With DFT (LDA), we obtain for YNiC2 (Amm2) a near-Fermi-level density of states (DOS, window half-width ≈ 0.4 eV) of 0.314 states/eV per atom.

With DFT-r2SCAN, we obtain for Cu4CoNiSn2 (Amm2) (1 + 1 superlattice) a near-Fermi-level density of states (DOS, window half-width ≈ 0.4 eV) of 0.551 states/eV per atom.

With DFT-r2SCAN, we obtain for HfCrN2 (P-3m1) a near-Fermi-level density of states (DOS, window half-width ≈ 0.4 eV) of 0.251 states/eV per atom, a spin polarisation near the Fermi level of 22.36 % and a maximum atom-resolved spin moment of 2.560 Bohr magnetons.

With WC, we obtain for FeCoNi (#25) (1 + 1 superlattice) a near-Fermi-level density of states (DOS, window half-width ≈ 0.4 eV) of 1.136 states/eV per atom, a spin polarisation near the Fermi level of -44.24 % and a maximum atom-resolved spin moment of 2.409 Bohr magnetons.

Calculations on NbWSe2Te2 (#156) with DFT-PBE (remark: doubtful) yield a near-Fermi-level density of states (DOS, window half-width ≈ 0.4 eV) of 0.453 states/eV per atom.

Calculations on TiVO4 (#65) (1 + 1 superlattice) with DFT (LDA) yield a near-Fermi-level density of states (DOS, window half-width ≈ 0.4 eV) of 0.446 states/eV per atom, a spin polarisation near the Fermi level of 80.33 % and a maximum atom-resolved spin moment of 0.719 Bohr magnetons.

With DFT-PBE, we obtain for V6NiSi (#115) (2 + 2 superlattice) a near-Fermi-level density of states (DOS, window half-width ≈ 0.4 eV) of 1.190 states/eV per atom.

With DFT (LDA), we obtain for Bi2Zn (#139) a near-Fermi-level density of states (DOS, window half-width ≈ 0.4 eV) of 0.480 states/eV per atom.

Calculations on HfMoN2 (#164) with DFT-PBE yield a near-Fermi-level density of states (DOS, window half-width ≈ 0.4 eV) of 0.342 states/eV per atom.

With DFT-r2SCAN, we obtain for MgScAu6 (P-3m1) (2 + 2 superlattice) a near-Fermi-level density of states (DOS, window half-width ≈ 0.4 eV) of 0.422 states/eV per atom.

Calculations on Sc2ZrAs2SeS (Pmm2) (2 + 2 superlattice) with DFT-PBEsol yield a near-Fermi-level density of states (DOS, window half-width ≈ 0.4 eV) of 0.358 states/eV per atom.

Calculations on face-centered cubic Co with DFT-r2SCAN yield a near-Fermi-level density of states (DOS, window half-width ≈ 0.4 eV) of 0.725 states/eV per atom, a spin polarisation near the Fermi level of -65.44 % and a maximum atom-resolved spin moment of 1.911 Bohr magnetons. In experiments on Co (cubic close-packed (fcc), nanocrystalline, Fm-3m), the ordered moment is 1.8 μB (film, 21.6 nm, for Co, 300 K, SQUID magnetometry).

Calculations on AgCu3Ni2Sn2 (#25) with r2SCAN+rVV10 yield a near-Fermi-level density of states (DOS, window half-width ≈ 0.4 eV) of 0.442 states/eV per atom.

Calculations on MgPtTlSi (#186) with DFT-PBE yield a near-Fermi-level density of states (DOS, window half-width ≈ 0.4 eV) of 0.332 states/eV per atom.

Calculations on PdNiTe2Se2 (P2/m) (1 + 1 superlattice) with DFT-PBE yield a near-Fermi-level density of states (DOS, window half-width ≈ 0.4 eV) of 0.476 states/eV per atom, an isotropic shear modulus μ (Hill approximation) of 19.60 GPa, a VRH Young's modulus of 51.82 GPa and a maximum zone-centre vibrational frequency of the computational cell of 246.6 cm-1.

Calculations on PtSeTe (P3m1) with DFT (LDA) yield a near-Fermi-level density of states (DOS, window half-width ≈ 0.4 eV) of 0.338 states/eV per atom.

With DFT-PBE, we obtain for La2PbSn5 (#47) (remark: doubtful) a near-Fermi-level density of states (DOS, window half-width ≈ 0.4 eV) of 0.576 states/eV per atom.

Calculations on TiTaNbC3 (P3m1) with revPBE yield a near-Fermi-level density of states (DOS, window half-width ≈ 0.4 eV) of 0.314 states/eV per atom.

Calculations on α-Ti (#194) with DFT-PBEsol yield a near-Fermi-level density of states (DOS, window half-width ≈ 0.4 eV) of 1.206 states/eV per atom.

With DFT-PBEsol, we obtain for YTaSi2 (#26) a near-Fermi-level density of states (DOS, window half-width ≈ 0.4 eV) of 0.327 states/eV per atom.

With optB88-vdW, we obtain for FeNiB2 (#26) a near-Fermi-level density of states (DOS, window half-width ≈ 0.4 eV) of 0.406 states/eV per atom.

With DFT-PBEsol, we obtain for PdPtSi2 (P21/m) (1 + 1 superlattice) a near-Fermi-level density of states (DOS, window half-width ≈ 0.4 eV) of 0.246 states/eV per atom.

With r2SCAN+rVV10, we obtain for YIrMg (#74) a near-Fermi-level density of states (DOS, window half-width ≈ 0.4 eV) of 0.526 states/eV per atom.

Calculations on AlInMnNi (P4mm) (1 + 1 superlattice) with PW91 yield a near-Fermi-level density of states (DOS, window half-width ≈ 0.4 eV) of 0.543 states/eV per atom, a spin polarisation near the Fermi level of -10.21 % and a maximum atom-resolved spin moment of 2.755 Bohr magnetons.

Calculations on MnCoPtNi (#47) with DFT-r2SCAN yield a near-Fermi-level density of states (DOS, window half-width ≈ 0.4 eV) of 0.618 states/eV per atom, a spin polarisation near the Fermi level of -37.87 % and a maximum atom-resolved spin moment of 3.766 Bohr magnetons.

Calculations on W2ReMoSe8 (#187) (1 + 1 superlattice) with PBE+D3(BJ) yield a near-Fermi-level density of states (DOS, window half-width ≈ 0.4 eV) of 0.253 states/eV per atom, a spin polarisation near the Fermi level of 12.29 % and a maximum atom-resolved spin moment of 0.278 Bohr magnetons.

With DFT (LDA), we obtain for FeMnPdNi (#47) a near-Fermi-level density of states (DOS, window half-width ≈ 0.4 eV) of 1.329 states/eV per atom, a spin polarisation near the Fermi level of -1.49 % and a maximum atom-resolved spin moment of 2.837 Bohr magnetons.

With SCAN, we obtain for Ta2Nb2AsP3 (Cm) (1 + 1 superlattice) a near-Fermi-level density of states (DOS, window half-width ≈ 0.4 eV) of 0.208 states/eV per atom.

With DFT-r2SCAN, we obtain for PtNiZn2 (Pmmm) a near-Fermi-level density of states (DOS, window half-width ≈ 0.4 eV) of 0.275 states/eV per atom.

With DFT-PBEsol, we obtain for Ag (#12) a near-Fermi-level density of states (DOS, window half-width ≈ 0.4 eV) of 0.262 states/eV per atom.

Calculations on In2Al2P2BiSb (#7) (2 + 2 superlattice) with DFT-PBE yield a near-Fermi-level density of states (DOS, window half-width ≈ 0.4 eV) of 0.200 states/eV per atom.

Calculations on CoNiGeSi (Pmm2) with DFT-PBEsol yield a near-Fermi-level density of states (DOS, window half-width ≈ 0.4 eV) of 0.538 states/eV per atom.